Calculated properties

Within DFT (PBEsol), orthorhombic CdMg<sub>2</sub>Te<sub>2</sub>Se (space group Cmc2<sub>1</sub>) is found to have a cell volume per atom of 31.3 Å³ per atom. rhombohedral GaInPdBa (space group R3m) was studied in DFT (PBEsol), where its cell volume per atom equals 26.1 Å³ per atom. cubic GaOsMoLi (space group F-43m) was studied in DFT (PBEsol), where its cell volume per atom equals 13.5 Å³ per atom. Within PET-OMAD-S (machine-learned potential), tetragonal SnIrCa (space group P4/nmm) (at a pressure of 6 GPa) is found to have a cell volume per atom of 20.8 Å³ per atom. Within r2SCAN+rVV10, monoclinic ZnHg<sub>2</sub>SeTe<sub>2</sub> (space group Cm) is found to have a cell volume per atom of 30.4 Å³ per atom. Within r2SCAN+SOC, hexagonal VNb<sub>4</sub>C<sub>2</sub>N<sub>3</sub> (space group P-6m2) is found to have a cell volume per atom of 10.7 Å³ per atom. Within r2SCAN meta-GGA, B19 PtV (space group Pmma) (uniaxial strain ε = +4.5% along [001]) is found to have a cell volume per atom of 14.3 Å³ per atom. When unstrained PtV (P4/mmm) is measured, the volume is 14.08 Å³/atom (diffraction). Within r2SCAN meta-GGA, rhombohedral V<sub>3</sub>Zr<sub>3</sub>N<sub>4</sub> (space group R32) is found to have a cell volume per atom of 12.0 Å³ per atom. cubic BiSr<sub>3</sub>Br<sub>3</sub> (space group Pm-3m) was studied in r2SCAN meta-GGA, where its cell volume per atom equals 38.8 Å³ per atom. monoclinic Y<sub>2</sub>LaK<sub>3</sub>Te<sub>6</sub> (space group C2/m) was studied in DFT (PBEsol), where its cell volume per atom equals 35.4 Å³ per atom. Within HSE06 hybrid DFT, rhombohedral IrLa<sub>2</sub>Ca (space group R-3m) is found to have a cell volume per atom of 38.5 Å³ per atom. Within Tersoff (force field), BeO (space group P42/mnm) (-2% uniaxial strain along [110]) is found to have a cell volume per atom of 7.9 Å³ per atom. As measured, unstrained BeO (P42/mnm) has a volume of 6.97 Å³/atom (diffraction). Within PET-OMat-S (machine-learned potential), orthorhombic Cu<sub>3</sub>BaO<sub>4</sub> (space group Cmmm) ((010) biaxial strain, ε = +1%) is found to have a cell volume per atom of 15.8 Å³ per atom. In experiments on unstrained Cu3BaO4 (Cmmm), the volume is 14.80 Å³/atom (diffraction). monoclinic NaK<sub>3</sub>N<sub>4</sub>Cl<sub>2</sub> (space group Cm) was studied in r2SCAN meta-GGA, where its cell volume per atom equals 21.7 Å³ per atom. Within HSE06 hybrid DFT, WSi (space group P4/nmm) (-1% uniaxial strain along [100]) is found to have a cell volume per atom of 13.9 Å³ per atom. Within r2SCAN-L, In2AlN3 (space group P-3m1) is found to have a cell volume per atom of 11.2 Å³ per atom. Within r2SCAN meta-GGA, In4LaY (space group F-43m) is found to have a cell volume per atom of 26.3 Å³ per atom. monoclinic SnW<sub>2</sub>S<sub>3</sub>Se<sub>3</sub> (space group Cm) was studied in HSE06+D3(BJ), where its cell volume per atom equals 19.6 Å³ per atom. Within MACE-MPA-0 (machine-learned potential), tetragonal Y<sub>2</sub>La<sub>3</sub>Mg (space group P4/mmm) is found to have a cell volume per atom of 33.9 Å³ per atom. Within r2SCAN+D3(BJ), rhombohedral LaBr<sub>2</sub> (space group R3m) ((0001) biaxial strain, ε = -1.2%) is found to have a cell volume per atom of 33.2 Å³ per atom. Measurements on unstrained LaBr2 (P63/mmc) find a volume of 33.71 Å³/atom (diffraction). Within r2SCAN meta-GGA, tetragonal Ru<sub>2</sub>HfSi<sub>2</sub> (space group I4/mmm) is found to have a cell volume per atom of 15.3 Å³ per atom. Within Stillinger-Weber (force field), rhombohedral Zn<sub>3</sub>HgSeTe<sub>3</sub> (space group R3m) (at a pressure of 3 GPa) is found to have a cell volume per atom of 26.7 Å³ per atom. CrB-type YGe (space group Cmcm) (-2.4% uniaxial strain along [100]) was studied in DFT (PBEsol), where its cell volume per atom equals 21.8 Å³ per atom. Within HSE06 hybrid DFT, monoclinic Sn<sub>2</sub>CdPbSe<sub>4</sub> (space group C2/m) ((010) biaxial strain, ε = +3%) is found to have a cell volume per atom of 28.0 Å³ per atom. B2 PdCu (space group Pm-3m) was studied in SCAN, where its cell volume per atom equals 13.2 Å³ per atom. Experiment gives it a volume of 13.34 Å³/atom (diffraction). rhombohedral ZnMgBa<sub>6</sub>S<sub>8</sub> (space group R32) was studied in r2SCAN meta-GGA, where its cell volume per atom equals 29.7 Å³ per atom. Within HSE06 hybrid DFT, CoTe (space group P63/mmc) is found to have a cell volume per atom of 17.1 Å³ per atom. Within DFT-LDA, trigonal ZrKCsF<sub>6</sub> (space group P312) is found to have a cell volume per atom of 21.1 Å³ per atom. YCoP2 (space group I-4m2) was studied in HSE06 hybrid DFT, where its cell volume per atom equals 16.1 Å³ per atom. CsLiH4N2 (space group Pm) was studied in r2SCAN meta-GGA, where its cell volume per atom equals 14.0 Å³ per atom. monoclinic PtSnS<sub>2</sub>Te<sub>2</sub> (space group P2/m) (uniaxial strain ε = -1.2% along [100]) was studied in r2SCAN+rVV10+SOC, where its cell volume per atom equals 25.7 Å³ per atom. Within GFN1-xTB (tight binding), orthorhombic Ga<sub>3</sub>P<sub>2</sub>As (space group C222) is found to have a cell volume per atom of 22.9 Å³ per atom.